At the r²SCAN level, ordered Hf0.5Ti0.5O2 (Pmmm) (+6.75% shear strain between [001] and [100]) shows an E_strained − E_unstrained of 17.90 meV/atom and a tangential stress of 7.405 GPa.
According to PET-OMAD-S (machine-learned potential), In7PAs3Sb3 (Imm2) has a min. optical phonon freq. at Γ (imag. as negative) of 28.57 cm⁻¹.
At the GGA-PBE level, MnFePtNi (Pmmm) (remark: not the ground state) shows a net magnetization of 1.40 μB per atom.
At the GGA-PBEsol level, lanthanum tantalate (P-4m2) (on the lattice of LuTaO4) shows a harmonic mean of the directional hole effective masses of 1.081 m₀.
At the GGA-PBEsol level, Mg2CdPb (F-43m) shows a V/N of 23.9 Å^3/atom.
At the PET-OMat-S (machine-learned potential) level, Ni5AuZn6 (Pmmm) (+1% uniaxial strain along [100]) shows an E_strained − E_unstrained of 0.253 meV/atom and a uniaxial stress (tension positive) of 0.661 GPa.
According to PET-OMat-S+D3(BJ) (machine-learned potential), ordered InSe0.75S0.25 (Cm) has a compression modulus of 28 GPa.
At the r²SCAN+D3(BJ)-ATM level, LiNbS3 (R3c) (-3% biaxial strain in the (0001) plane) shows a V/N of 18.4 Å^3/atom.
At the GGA-PBE level, ScCu2GaO4 (P-3m1) (-1.5% biaxial strain in the (0001) plane) shows an electron effective mass m* of 0.47 m₀.
In experiments on Sr3Al2Sn2 (Immm), a = 4.465, b = 4.944, c = 19.795 Å (diffraction, on the paper's own axes). According to GGA-PBEsol, Sr3Al2Sn2 (Immm) (+4.5% biaxial strain in the (001) plane) has a unit-cell edge length a of 4.662 Å, a b-axis length of 5.107 Å, a lattice parameter c of 19.40 Å, a D_calc of 3.986 g/cm3, an avg. NN distance r_NN of 3.008 Å and a shortest Sn–neighbor distance in the first coordination shell of 2.764 Å.
According to MACE-MPA-0 (machine-learned potential), MnFe2 (P-3m1) (+1.5% biaxial strain in the (0001) plane) has an E_strained − E_unstrained of 4.879 meV/atom and a mean in-plane stress σ_∥ (positive = tensile) of 4.607 GPa.
According to WC, ordered Ta0.5Nb0.5N (P-6m2) (+3.6% biaxial strain in the (10-10) plane, other dimensions held) has a computed band gap of 0.00 eV.
According to DFT-LDA, ordered PbS0.5Se0.5 (C2/c) has a V/N of 26.3 Å^3/atom.
At the PBE+D3(BJ) level, zirconium diselenide (P-3m1) shows a compression modulus of 36 GPa.
As measured, Sr3CoIrO6 (R-3c) has an ordered moment of 3.6 μB (for Co, 4 K, neutron powder diffraction). At the GGA-PBE level, Sr3CoIrO6 (R-3c) shows a mean density of states in a window of roughly ±0.4 eV centred on E_F of 0.471 states/eV per atom, a spin polarisation near the Fermi level of -58.87 % and a highest spin moment of any atom of 2.616 Bohr magnetons.
At the GGA-PBE level, Mg5ZnO6 (P-6m2) shows a computed smallest direct gap of 2.837 eV.
At the GGA-PBEsol level, CuRuIrNi (F-43m) shows a mean Fermi speed of 1.967 10⁵ m/s.
At the rev-vdW-DF2 level, MgGa3 (Pm-3m) shows a V/N of 18.4 Å^3/atom.
According to GGA-PBEsol, Pb2ZrSnO6 (R3m) has an electron effective mass m* of 0.35 m₀.
Experiment gives unstrained Zr (P63/mmc) a volume of 23.28 Å³/atom (diffraction). According to PET-OMAD-S (machine-learned potential), α-Zr (P63/mmc) (+0.5% uniaxial strain along [0001]) has a V/N of 22.5 Å^3/atom.
At the GGA-PBE level, CoNi3Si8 (Pmmm) (-2% biaxial strain in the (001) plane) shows a V/N of 12.9 Å^3/atom.
At the GGA-PBEsol level, ordered InAs0.5Sb0.5 (C222) (-0.5% uniaxial strain along [100]) shows a mean density of states in a window of roughly ±0.2 eV centred on E_F of 0.399 states/eV per atom, an E_strained − E_unstrained of 0.132 meV/atom and a uniaxial stress (tension positive) of -0.323 GPa.
According to PBE+D3(BJ), RbC8 (Fddd) (at 4 GPa) (remark: doubtful) has a mean density of states in a window of roughly ±0.4 eV centred on E_F of 0.173 states/eV per atom.
According to PW91, ScV2N2Br (P-6m2) has a c33 of 374.1 GPa, a c44 of 22.21 GPa, a Poisson's ratio from the Hill-averaged bulk and shear moduli of 0.323, a polycrystalline longitudinal elastic wave velocity v_l of 6.500 km s⁻¹, a transverse sound velocity v_t of the polycrystalline aggregate of 3.321 km s⁻¹ and a Debye temperature from elastic constants of 468.6 K.
At the rVV10 level, SnMoS2Se2 (P3m1) (+1.6% biaxial strain in the (0001) plane) shows a V/N of 22.7 Å^3/atom.
In experiments on SnO2 (rutile, P42/mnm), the Debye temperature is 563 K. At the rigid-ion Morse (force field) level, pyrite-type SnO2 (Pa-3) shows a Debye temperature from elastic constants of 615.4 K.
According to GGA-PBE, NbNiSi4 (F222) has a heat of formation of -0.12 eV per atom.
Experiment gives NaNO2 (Imm2) an optical gap of 3.14 eV (293.15 K, optical absorption edge). At the PBE0@PBE level, ferroelectric sodium nitrite shows a computed band gap of 5.20 eV.
According to PET-OMat-S (machine-learned potential), GaInAsSb (R3m) has a compression modulus of 46 GPa.
Experimentally, Al (Fm-3m) has a volume of 16.60 Å³/atom (diffraction). At the r²SCAN+rVV10 level, hcp aluminum (P6_3/mmc) shows a V/N of 15.9 Å^3/atom.
At the GGA-PBEsol level, CaF2-type nickel disilicide (+1.8% shear strain between [001] and [110]) shows a min. optical phonon freq. at Γ (imag. as negative) of 303.1 cm⁻¹.
According to r²SCAN, platinum digermanide (Pnnm) (-2% biaxial strain in the (001) plane) has a mean density of states in a window of roughly ±0.2 eV centred on E_F of 0.405 states/eV per atom, an E_strained − E_unstrained of 8.570 meV/atom and a mean in-plane stress σ_∥ (positive = tensile) of -3.549 GPa.